Computed values

Formula	Symmetry	Case	lab value	Method	Remark	Result
CdH$_2$O$_2$	-	nitrogen-for-oxygen substitution in a sheet, site fraction 1/14	-	HSE06+D3(BJ)	doubtful	electron affinity 3.10 eV
Mg$_2$CdO$_3$	C2/m	-	-	revPBE	-	theoretical smallest valence-to-conduction band gap at the same k-point 2.442 eV
rocksalt calcium monoselenide	Fm-3m	(001) surface plane, 11.8 Å thick film	bulk CaSe (Fm-3m): smallest direct gap 4.9 eV	PBEsol	-	theoretical smallest valence-to-conduction band gap at the same k-point 2.049 eV
cubic Ag2O	Pn-3m	(111) surface, 8.1 Å film	-	LDA	-	valence band maximum below the vacuum level 5.53 eV
WS2	P63/mmc	sheet, 1 layer	-	LDA	doubtful: it includes the strain energy of another functional's geometry	formation energy per atom -1.00 eV/atom
LiSrSbS$_3$	P2$_1$/c	(001) surface plane, 12.1 Å thick film	-	PBE	-	valence band maximum below the vacuum level 5.01 eV
Al2PAs	R3m	neutral P-on-Al antisite (next to 3 As and 1 P), 64-atom cell, from the pure elements	-	r2SCAN	-	energy of formation 3.31 eV
ordered AlP$_{0.5}$Sb$_{0.5}$	R3m	(11-20) surface plane, 6.2 Å thick film	-	PBEsol	-	average nearest-neighbor distance 2.426 Å; film thickness measured between the outermost atomic centers 4.927 Å; shortest interatomic contact 2.321 Å